Computed values

LaZrOs<sub>4</sub> [P6<sub>3</sub>mc, #186] | GGA-PBE | enthalpy of formation: -0.11 eV atom⁻¹
Rb<sub>2</sub>SiCl<sub>6</sub> [Fm-3m, #225] | r2SCAN+rVV10 | conduction-band effective mass: 0.57 m0
HfO2: monoclinic HfO2 with 1 Al and 1 H added, and 1 Hf and 2 O removed, structure feac23 | r²SCAN | total energy change from the initial state: -0.16 eV
LiAlO<sub>2</sub> [I4<sub>1</sub>/amd, #141], hydrogen at an interstitial site | r²SCAN | H binding energy (one added atom): -3.90 eV | ΔV<sub>rel</sub>(H_i): 20.1 Å³ | Δμ<sub>tot</sub> of the cell upon incorporation of a single H atom: 1 μB
Si<sub>3</sub>BC<sub>3</sub>P(0001) slab [P3m1, #156] | r²SCAN (remark: may be polar) | specific surface energy: 3.21 J m⁻²
ThRh<sub>2</sub>P<sub>2</sub> [P4/nmm, #129] | GGA-PBEsol | enthalpy of formation: -1.23 eV atom⁻¹
LiAlSe2 [Pna21], neutral Al vacancy, Al-rich | r²SCAN | defect formation energy: 5.54 eV
Cu<sub>5</sub>Ga<sub>3</sub>S<sub>7</sub> [Cm, #8] | r²SCAN | density ρ: 4.63 g/cm³ | formation energy ΔE<sub>cp</sub> relative to the most competing phases: 36 meV/atom | atomisation energy per atom: 3.82 eV atom⁻¹
SrY<sub>2</sub>S<sub>4</sub> [Fd-3m, #227] | HSE | calculated E<sub>g</sub>^dir: 3.62 eV; vs experiment: SrY2S4 (orthorhombic, Pnma): band gap 3.1 eV
H in W with 100 ppm Hf at 315 °C | PBE with harmonic transition-state theory and trapping | log10 of the apparent diffusion coefficient in m²/s: -8.405 | log10 of the permeability in mol m⁻¹ s⁻¹ Pa^(−1/2): -17.25
Ti<sub>3</sub>InN(100) slab [Pm-3m, #221] | GGA-PBE | specific surface energy: 1.56 J m⁻²
Ta2SiB2 [Pmmn], (001) surface | r2SCAN+rVV10 | specific surface energy: 2.43 J m⁻²
TlBO<sub>3</sub> [R-3c, #167] | HSE | calculated band gap: 2.31 eV
Au(10-10) slab [P6<sub>3</sub>/mmc, #194] | r²SCAN | specific surface energy: 0.91 J m⁻²; vs experiment: Au (Fm-3m): mean surface energy 1.4 J/m² (solid-vapor)
LuScN<sub>2</sub> [R-3m, #166] | r²SCAN | magnetization M: 0.00 μB per atom
RhPtGa<sub>3</sub> [P3m1, #156] | r²SCAN | calculated band gap: 0.00 eV
La<sub>2</sub>In(10-12) slab [P6<sub>3</sub>/mmc, #194] | r2SCAN+rVV10 | WF: 3.27 eV
rock-salt ZnS [Fm-3m, #225] | r²SCAN | cell volume per atom: 16.2 Å3/atom; vs experiment: ZnS (16-layer polytype, P63mc): volume 19.78 Å³/atom (diffraction)
GaAs: GaAs with 2 N and 1 H added, and 2 As and 1 Ga removed, in charge state −2, structure c22bdf | PBEsol | total energy change from the initial state: 0.60 eV
BiRh2Te2 [P63/mmc], (0001) surface | RPBE | adsorption energy of atomic oxygen at the GGA-RPBE level: 2.13 eV | DFT-RPBE OH adsorption energy: 1.09 eV | RPBE-calculated ΔE<sub>ads</sub>(O) − ΔE<sub>ads</sub>(OH): 1.04 eV
Hf2Se [P63/mmc], (0001) surface | r²SCAN | specific surface energy: 1.26 J m⁻²
SrHgCdF6 [P3m1] | r²SCAN | enthalpy of formation: -2.77 eV atom⁻¹
MgMo6S8 [R-3] | r²SCAN | density ρ: 5.20 g/cm³ | formation energy ΔE<sub>cp</sub> relative to the most competing phases: 31 meV/atom | atomisation energy per atom: 4.83 eV atom⁻¹ | electronic DOS g(E<sub>F</sub>): 0.61 per eV per atom
NbReO<sub>6</sub> [P2<sub>1</sub>, #4] | HSE | calculated E<sub>g</sub>^dir: 2.64 eV
YGaHf<sub>2</sub>Se<sub>6</sub> [P-31m, #162] | r2SCAN+rVV10 | cell volume per atom: 26.4 Å3/atom
ThSbCl [P4/nmm, #129] | r2SCAN+D4 | calculated band gap: 0.00 eV
NaNiP [P4/nmm] | r2SCAN+rVV10 | enthalpy of formation: -0.51 eV atom⁻¹
GaN: GaN with 1 C, 1 Si and 2 H added, and 1 Ga removed, in charge state +2, structure 377bdc | PBEsol | total energy change from the initial state: -4.07 eV
SrScSb [I4/mmm, #139], face: (0 0 1) | r2SCAN+rVV10, with faces that a learned potential relaxed and DFT didn't | E<sub>form</sub> of a 5 nm particle from MLFF-relaxed slabs not re-relaxed in DFT: -0.812 eV atom⁻¹
La<sub>2</sub>MgGe<sub>2</sub> [P4/mbm, #127] | r²SCAN | enthalpy of formation: -0.85 eV atom⁻¹
cubic Laves phase NaPt<sub>2</sub> | GGA-PBE | magnetization M: 0.00 μB per atom
40-µm-thick 4H-SiC layer with a doping concentration of 2 × 10¹⁵ cm⁻³ | Band-to-band tunnelling model with HSE06 gap and PBE momentum matrix elements (remark: an upper limit) | log₁₀ J<sub>tun</sub> at breakdown: -20 A/cm²